Computed values

Crystal	Space group	experimental value	Functional	Remark	Heat of formation [eV per atom]
PdSnSe4 (palladium tin selenide)	No. 10	-	PET-OMat-S (machine-learned potential)	doubtful: it includes the strain energy of another functional's geometry	-0.31
Ca5 Mg1 S5 Te1	No. 8	-	r2SCAN	-	-2.17
MgZn5Se4Te2	P31m	-	PBEsol	-	-0.65
Ag2Ge4As3P3	P1	-	LDA	doubtful: it includes the strain energy of another functional's geometry	0.05
Cs2SrSn2Se4 (cesium strontium tin selenide)	No. 12	-	PBEsol+D3(BJ)	doubtful: it includes the strain energy of another functional's geometry	-1.23
uranium dibismuthide	No. 129	formation enthalpy = -102 kJ/mol (298 K)	PET-OMat-S (machine-learned potential)	not the ground state	0.05
Ru4NiAl3Ge2 (ruthenium nickel aluminum germanide)	No. 12	-	PET-OMat-S (machine-learned potential)	-	-0.52
intermetallic Cu4ZnAl	No. 12	-	PBEsol	-	-0.15
intermetallic Mg2Pt	No. 140	formation enthalpy = -196 kJ/mol (at 298 K, by solution calorimetry)	r2SCAN+SOC	-	-0.72
Ti2MoP2 (titanium molybdenum phosphide)	No. 127	-	LDA	-	-1.09
ordered Sn2HgSe1.5Te1.5	No. 6	-	LDA	doubtful: it includes the strain energy of another functional's geometry	-0.25
Ba3In2As4 (barium indium arsenide)	No. 12	-	SevenNet-0 (machine-learned potential)	-	-0.86
ordered Hf0.5Ti0.5NiSi0.5Ge0.5	No. 8	-	SevenNet-l3i5 (machine-learned potential)	-	-0.73
VFe2C (vanadium iron carbide)	No. 33	-	r2SCAN	doubtful	-0.07
intermetallic HfTi2Co2Li3	No. 40	-	r2SCAN	-	0.04
intermetallic Co4NiCu	No. 156	-	HSE06	-	-0.05
ordered Ca2Si0.5Ge0.5O4	No. 65	-	HSE06	-	-2.80
ordered Cu2CdSiTe1.5S2.5	No. 6	-	PBEsol	-	-0.33
ordered FeSbSe0.25S0.75	No. 1	-	MACE-MPA-0 (machine-learned potential)	-	-0.33
intermetallic Sc5Cu4Al	No. 123	-	PBEsol	-	-0.31
ordered AgInSe1.25S0.75	No. 1	-	MACE-MPA-0 (machine-learned potential)	-	-0.44
F1 Nb1 O4 Zr1	No. 12	-	MS2	doubtful: it includes the strain energy of another functional's geometry	-3.09
intermetallic Ni3InAl2	No. 123	-	GAM	doubtful: it includes the strain energy of another functional's geometry	-0.50
SrZn2F6 (strontium zinc fluoride)	No. 162	-	r2SCAN+D3(BJ)-ATM	-	-3.14